Calculated properties

| formula | space group | system | theory | remark | mean atomic volume [Å³ per atom] | experiment |
|---|---|---|---|---|---|---|
| orthorhombic AgRhF4 | Cmmm | - | rVV10 | - | 15.0 | - |
| orthorhombic ZrNbW2N2 | Amm2 | - | optPBE-vdW | - | 13.8 | - |
| rhombohedral Sc2Al3Ge | R-3m | - | r2SCAN+SOC | - | 17.6 | - |
| tetragonal SrSnS2 | P4/mmm | - | HSEsol | - | 25.3 | - |
| CaAl2Si2O8 | P-3 | - | MS0 | - | 12.9 | CaAl2Si2O8 (P-1): volume = 12.85 Å³/atom (diffraction) |
| rhombohedral LaSc3O6 | R3 | - | DFT (r2SCAN) | - | 12.7 | - |
| tetragonal FeNi3Al4 | P4/mmm | biaxial ε∥ = -2.4%, (100) plane | hybrid DFT (HSE06) | - | 11.4 | - |
| tetragonal Au4In3 | I4/mmm | - | DFT (PBEsol) | - | 19.6 | - |
| orthorhombic ordered HgS0.5Se0.5 | Pmn21 | - | DFT (r2SCAN) | - | 27.7 | - |
| orthorhombic Ca3Fe2O5 | Immm | - | DFT (PBEsol) | doubtful | 11.7 | - |
| orthorhombic Au3SF2 | Immm | +0.8% axial strain in the [100] direction | vdW-DF2 | - | 19.1 | - |
| cubic AuAl | P213 | - | PET-OMat-S (machine-learned potential) | - | 17.1 | - |